{"compound": "LiSc", "space_group": "P4/nmm", "system": "P4/nmm ordering, 17% unlike pairs", "method": "r2SCAN+D3(BJ)", "volume per atom [Å^3/atom]": 22.2}
{"compound": "BiRu2AsO6", "space_group": "R3", "system": "at 12 GPa", "method": "rev-vdW-DF2", "volume per atom [Å^3/atom]": 11.1}
{"compound": "ThCo3", "space_group": "R-3m", "method": "PET-OMat-S (machine-learned potential)", "volume per atom [Å^3/atom]": 14.8}
{"compound": "MgZnSn2O6", "space_group": "R3", "method": "PBEsol", "volume per atom [Å^3/atom]": 11.4}
{"compound": "Ca2Cr2O5", "space_group": "Pbam", "system": "biaxially strained by +2% in the (001) plane", "method": "r²SCAN", "remark": "not the ground state", "volume per atom [Å^3/atom]": 11.9}
{"compound": "BaSrIn2O5", "space_group": "Cc", "system": "+0.5% uniaxial deformation along [100]", "method": "r²SCAN", "volume per atom [Å^3/atom]": 16.3}
{"compound": "cubic GeTe", "space_group": "Fm-3m", "method": "rev-vdW-DF2", "volume per atom [Å^3/atom]": 28.0, "expt.": "volume = 26.81 Å³/atom (diffraction)"}
{"compound": "ordered Sn0.75Si0.25O2", "space_group": "P2/m", "system": "pressurized to 10 GPa", "method": "PET-MAD-S 1.6 (machine-learned potential)", "volume per atom [Å^3/atom]": 10.5}
{"compound": "β-Si3N4", "space_group": "P63/m", "system": "biaxially strained by +1.5% in the (11-20) plane", "method": "PBEsol", "volume per atom [Å^3/atom]": 10.7, "expt.": "unstrained Si3N4 (P63/m): volume = 10.40 Å³/atom (295 K, diffraction)"}
{"compound": "Hf2CO2", "space_group": "I4/mmm", "method": "PBE+D3(BJ)", "volume per atom [Å^3/atom]": 15.3}
{"compound": "KAuO5", "space_group": "Ibam", "method": "MACE-MPA-0+D3(BJ) (machine-learned potential)", "remark": "doubtful: it relaxed to a cell whose proportions differ from the given one's by over 8%", "volume per atom [Å^3/atom]": 16.4}
{"compound": "Ce2NAs", "space_group": "P3m1", "method": "PBEsol", "volume per atom [Å^3/atom]": 25.0}